First-principles data

compound & symmetry & system & theory & remark & result & experiment \\
\hline
YSc$_{2}$InN$_{4}$ & P2/m, monoclinic & [100], [010] shear strain component = +1.5% & GGA-PBE & doubtful: it includes the strain energy of another functional's geometry & ΔE vs. the undeformed cell 1.175 meV per atom & - \\
NbWMo$_{2}$Se$_{8}$ & Pmm2, orthorhombic & (010) biaxial strain, ε = +1.6% & PBE+D3(BJ) & doubtful & density of states N(E) averaged over approximately E$_{F}$ ± 0.4 eV 0.256 states/eV per atom & - \\
TiTaNbN$_{3}$ & Imm2, orthorhombic & uniaxial strain ∥ [010]: -0.5% & r²SCAN & - & density of states N(E) averaged over approximately E$_{F}$ ± 0.2 eV 0.375 states/eV per atom; ΔE vs. the undeformed cell 0.498 meV per atom; uniaxial stress σ (positive in tension) -3.088 GPa & - \\
WMoS$_{4}$ & P$\bar{6}$m2, hexagonal & at p = 3 GPa & TPSS & - & theoretical E$_{g}$ (direct) 1.611 eV & WMoS4 (alloy, P63/mmc) at ambient pressure: smallest direct gap 1.92 eV (80 K, reflectance) \\
Cu$_{3}$Se$_{2}$ & Cmm2, orthorhombic & (001) biaxial strain, ε = -3.6% & r²SCAN & - & longest center-to-vertex distance in the Cu coordination polyhedron 2.575 Å; ε$_{⊥}$ (normal to the (001) plane) 4.754 % & - \\
HfZr$_{4}$N$_{5}$ & R$\bar{3}$m, rhombohedral & uniaxial strain ∥ [0001]: -1.5% & PET-MAD-S 1.6 (machine-learned potential) & - & volume per atom 12.0 Å3/atom & - \\
SnSi$_{3}$S$_{8}$ & C2, monoclinic & [010], [001] shear strain component = +5.4% & revPBE+D3(BJ) & doubtful: it relaxed to a cell whose proportions differ from the given one's by over 8% & electron effective mass m* 0.40 m_0 & - \\
MgCuClBr3 & - & sheet & WC & - & density of states N(E) averaged over approximately E$_{F}$ ± 0.2 eV 0.759 states/eV per atom; largest local magnetic moment (spin contribution) 0.000 Bohr magnetons & - \\